Calculated properties

At the vdW-DF level, Hf2SnSe6 [P-3m1] shows an average volume per atom of 28.8 Å³/atom.
At the MACE-MPA-0+D3(BJ) (machine-learned potential) level, Mg2Hg4Se3Te3 [P3m1] shows a lowest zone-center optical phonon frequency (negative if imaginary) of 15.55 cm-1.
At the HSE06 level, a free-standing 2D crystal of ordered Hf0.5Zr0.5SnSe4 (same cell size and shape as HfZrSn2S8) shows a conduction band minimum below the vacuum level of 4.91 eV.
According to MACE-MPA-0 (machine-learned potential), PbGe7 [P3m1] has a C44 of 24.78 GPa, a Poisson's ratio from the Hill-averaged bulk and shear moduli of 0.294, a polycrystalline longitudinal sound velocity of 4.141 km/s, an aggregate shear-wave velocity V_S of 2.237 km/s and a Θ_D (elastic) of 252.6 K.
At the PBE level, ordered GeZr0.5Ti0.5O3 [Fm-3m] (remark: doubtful) shows a directional harmonic mean hole mass ⟨1/m_h*⟩⁻¹ of 1.582 m_e.
At the PET-MAD-S 1.6 (machine-learned potential) level, ordered Ge0.25Si0.75C [Cm] (shear strain of +3% between the [001] and [010] directions) shows an energy difference ΔE with respect to the unstrained lattice of 5.120 meV atom⁻¹ and a shear stress of 5.179 GPa.
According to PBE, MnFe3 [P4/mmm] (+2% biaxial strain in the (110) plane) has a total magnetic moment per atom of 1.88 μ_B/atom.
According to LDA, PtInTl [F-43m] has a DOS near E_F (about ±0.2 eV) of 0.439 states/eV per atom and an average Fermi velocity of 9.281 10⁵ m/s.
According to LDA, wurtzite Si0.5Ge0.5 has a G_Hill of 58.18 GPa, an E_VRH of 142.4 GPa, a C11 of 174.1 GPa, a C12 of 49.35 GPa and a C13 of 32.13 GPa.
According to PBEsol, a free-standing 2D crystal of HfS2 has an E_vac − E_VBM of 6.43 eV.
At the PBE level, Y4CdAs4S [R3m] (+1% strain applied along the [0001] axis) shows an average volume per atom of 32.6 Å³/atom.
At the r2SCAN+rVV10 level, Eu2OSe [R-3m] (remark: doubtful) shows a DOS near E_F (about ±0.2 eV) of 0.484 states/eV per atom and a DOS spin polarization near E_F of 91.13 %.
At the HSE06@PBE level, ordered Ge0.625Si0.375 [P3m1] shows a computed min. direct gap of 0.951 eV.
According to PET-OMat-S (machine-learned potential), CuAu-I ordered Ga0.5In0.5As [P-4m2] (+1% isotropic strain within the (001) plane) has an energy difference ΔE with respect to the unstrained lattice of 1.325 meV atom⁻¹ and an average in-plane stress (tensile positive) of 0.786 GPa.
At the PBEsol level, a free-standing 2D crystal of BiNbS2Se2 (+4.5% equibiaxial in-plane strain) shows an energy difference ΔE with respect to the unstrained lattice of 32.65 meV atom⁻¹ and an avg. in-plane σ_2D (tension > 0) of 2.550 N/m.
At the MACE-MPA-0 (machine-learned potential) level, cubic diamond (C) shows a G_Hill of 401.3 GPa, an E_VRH of 876.9 GPa, a C11 of 738.1 GPa, a C12 of 169.2 GPa, a C44 of 505.3 GPa and a Poisson's ratio from the Hill-averaged bulk and shear moduli of 0.093. When it is measured, the shear modulus is 540 GPa (diamond), the Young's modulus is 1140 GPa (diamond, approximate), the C11 is 1076 GPa (diamond, 300 K), the C12 is 125 GPa (diamond, 300 K), the C44 is 576 GPa (diamond, 300 K) and the Poisson's ratio is 0.07 (diamond, CVD).
At the r2SCAN+rVV10 level, RuCo3GeSi3 [R3] (remark: doubtful: it includes the strain energy of another functional's geometry) shows a ΔH_f of -0.41 eV/atom.
At the r2SCAN level, TaW2 [I4/mmm] shows a DOS near E_F (about ±0.2 eV) of 0.386 states/eV per atom and an average Fermi velocity of 7.772 10⁵ m/s.
At the PET-OMAD-S (machine-learned potential) level, InPO4 [Pnma] (+1.2% uniaxial strain along [010]) shows an energy difference ΔE with respect to the unstrained lattice of 0.727 meV atom⁻¹ and a stress along the uniaxial loading direction (positive for tension) of 1.520 GPa.
At the GFN1-xTB (tight binding) level, ordered Sn0.5Ge0.5Si2N4 [Pm] (uniaxial [100] strain of +2.4%, laterally clamped) shows a computed band gap of 1.65 eV.
According to PBE, Co2NiSn2S2 [C2/m] ((001) plane strained biaxially by -2.25%, remaining dimensions unchanged) has an average distance from each atom to its closest neighbor of 2.303 Å, a distance from cobalt to the closest atom in its first coordination shell of 2.165 Å and a maximum distance from Co to its first-shell neighbors of 2.165 Å.
At the MACE-MPA-0 (machine-learned potential) level, villiaumite (NaF) (-2% isotropic strain within the (001) plane) shows an average volume per atom of 12.9 Å³/atom. In experiments on unstrained NaF (Fm-3m), the volume is 12.49 Å³/atom (341 K, diffraction).
According to PBE, Na2YAuCl6 [Fm-3m] has a density ρ of 2.999 g cm⁻³, an average distance from each atom to its closest neighbor of 2.855 Å, an a-axis lattice constant of 10.64 Å and a Na-site bond length averaged over the 12 nearest neighbours of 3.764 Å.
At the HSE03 level, a sheet of MoSnS4 shows a computed band gap of 0.00 eV.
According to PBEsol, Cd3SSeTe [Cm] (Cm order with 57% unlike pairs) has a ΔH_f of -0.50 eV/atom.
At the LDA level, BeTiCTe [R3m] shows a DOS near E_F (about ±0.2 eV) of 0.693 states/eV per atom and an average Fermi velocity of 3.203 10⁵ m/s.
At the PBE level, Y2Al3BN6 [Cm] shows an average volume per atom of 12.4 Å³/atom.
According to PBEsol, Ge2BiGaTe5 [P3m1] (remark: doubtful: it includes the strain energy of another functional's geometry) has a ΔH_f of -0.16 eV/atom.
According to r2SCAN, NaSnN [P63mc] (-1% uniaxial strain along [0001]) has a computed min. direct gap of 1.804 eV.
At the HSEsol level, Zn6S3Te2Se [P31m] shows a computed min. direct gap of 1.542 eV.
According to PET-OMAD-S (machine-learned potential), Ti3PtGe4 [Pm] has a G_Hill of 39.75 GPa and an E_VRH of 107.9 GPa.
According to HSE06@PBE, B4N3P [Imm2] has a computed band gap of 1.39 eV.